{"compound": "HfNbN2", "space_group": "P-6m2", "system": "at 15 GPa", "method": "PBE", "volume [Å³ per atom]": 10.7}
{"compound": "Co4MoTi", "space_group": "F-43m", "method": "PBE", "volume [Å³ per atom]": 12.1}
{"compound": "MoN4TiV2", "space_group": "P3m1", "system": "ordered, space group P3m1, 9% unlike pairs", "method": "PBEsol", "volume [Å³ per atom]": 9.0}
{"compound": "Zr3CN", "space_group": "R-3", "method": "PBE", "volume [Å³ per atom]": 15.1}
{"compound": "Sb", "space_group": "Pm-3m", "system": "optimized from Pm-3m input geometry", "method": "PET-MAD-S 1.6 (machine-learned potential)", "volume [Å³ per atom]": 29.3, "experiment": "volume 31.55 Å³/atom (diffraction)"}
{"compound": "AlGaN2", "space_group": "P3m1", "system": "uniaxially strained by -1.5% along [1-100]", "method": "PBE", "volume [Å³ per atom]": 11.4}
{"compound": "FLuO", "space_group": "R-3m", "method": "LDA", "volume [Å³ per atom]": 11.8}
{"compound": "Mo2S3Se", "space_group": "P21/m", "method": "GFN1-xTB (tight binding)", "remark": "doubtful: it relaxed to a cell whose proportions differ from the given one's by over 8%", "volume [Å³ per atom]": 18.5}
{"compound": "LiNbO2", "space_group": "P-3m1", "method": "SevenNet-l3i5 (machine-learned potential)", "volume [Å³ per atom]": 10.9, "experiment": "LiNbO2 (P63/mmc): volume 9.66 Å³/atom (diffraction)"}
{"compound": "Co7Fe8Ni", "space_group": "P4/mmm", "system": "pressure: 6 GPa", "method": "PBE", "volume [Å³ per atom]": 11.2}
{"compound": "Cu2Ni6PdSn3", "space_group": "P-3m1", "system": "pressure: 3 GPa", "method": "PBEsol", "volume [Å³ per atom]": 12.9}
{"compound": "GeSi5Sn2", "space_group": "Pm", "system": "+4.5% biaxial strain parallel to (100)", "method": "r2SCAN", "volume [Å³ per atom]": 25.5}
{"compound": "alpha-PbO2-type O2Ti", "system": "uniaxially strained by -0.5% along [001]", "method": "GFN1-xTB (tight binding)", "volume [Å³ per atom]": 9.1, "experiment": "unstrained O2Ti (P42/mnm): volume 10.39 Å³/atom (300 K, diffraction)"}
{"compound": "GeS4Sn", "space_group": "P-3m1", "method": "rev-vdW-DF2", "volume [Å³ per atom]": 21.4}
{"compound": "HfO4Zr", "space_group": "P-4m2", "method": "PET-OMat-S (machine-learned potential)", "volume [Å³ per atom]": 11.4}
{"compound": "Bi3In3SbTl", "space_group": "Amm2", "system": "+1.5% biaxial strain parallel to (001)", "method": "PBE", "volume [Å³ per atom]": 31.2}
{"compound": "Hf3Se4Te2", "space_group": "C2/m", "system": "pressure: 1.5 GPa", "method": "optB88-vdW", "volume [Å³ per atom]": 26.9}
{"compound": "N2SiZn", "space_group": "P-6m2", "method": "vdW-DF-cx", "volume [Å³ per atom]": 11.6}
{"compound": "CuPt-ordered AlAs2Ga", "space_group": "R3m", "method": "PBE", "volume [Å³ per atom]": 23.6}
{"compound": "Al4CoNiRu2", "space_group": "R-3m", "method": "PET-OMat-S (machine-learned potential)", "volume [Å³ per atom]": 12.7}
{"compound": "Fe2MnPd3", "space_group": "P4/mmm", "method": "PET-OMat-S (machine-learned potential)", "volume [Å³ per atom]": 14.2}
{"compound": "Si2Ti", "space_group": "Fm-3m", "method": "PBE", "volume [Å³ per atom]": 17.6, "experiment": "Si2Ti (Fddd): volume 14.14 Å³/atom (diffraction)"}
{"compound": "Co3Fe2Ni3", "space_group": "P4mm", "system": "+3% biaxial strain parallel to (110)", "method": "PBEsol", "volume [Å³ per atom]": 11.0}
{"compound": "GaAlPAs", "space_group": "Pmm2", "system": "+1% biaxial strain in the (001) plane", "method": "LDA", "volume [Å³ per atom]": 21.5}
{"compound": "TaNb2TiCo8", "space_group": "P3m1", "system": "+1.5% uniaxial strain along [0001]", "method": "PET-OMat-S (machine-learned potential)", "volume [Å³ per atom]": 12.6}
{"compound": "Al3CuNi", "space_group": "P-3m1", "method": "EAM (force field)", "volume [Å³ per atom]": 15.9}
{"compound": "zinc-blende GaN", "space_group": "F-43m", "method": "LDA", "volume [Å³ per atom]": 11.2, "experiment": "GaN (P63mc): volume 11.52 Å³/atom (diffraction)"}
{"compound": "GeSiTi", "space_group": "P2", "system": "pressure: 8 GPa", "method": "MACE-MPA-0 (machine-learned potential)", "volume [Å³ per atom]": 14.3}
{"compound": "NbO8Ti3", "space_group": "Pmm2", "method": "PBEsol", "volume [Å³ per atom]": 17.3}
{"compound": "HfS4V", "space_group": "Pc", "method": "PBEsol", "volume [Å³ per atom]": 17.5}
{"compound": "rock-salt ScN", "space_group": "Fm-3m", "system": "+3% biaxial strain in the (001) plane", "method": "PBE", "volume [Å³ per atom]": 12.0, "experiment": "unstrained ScN (Fm-3m): volume 11.39 Å³/atom (diffraction)"}
{"compound": "PbCaW2S6", "space_group": "P4/mmm", "method": "PBEsol", "volume [Å³ per atom]": 20.6}